DFT results

formula, symmetry, system, functional, result, measured
Ca2TiGeO6, I4/m, -, PBEsol, E_f -2.80 eV/atom, -
W, Fd-3m, +1.5% biaxial strain in the (001) plane, PBEsol, atomic volume 16.4 Å³/atom, "unstrained W (Im-3m): volume 15.85 Å³/atom (298 K, diffraction)"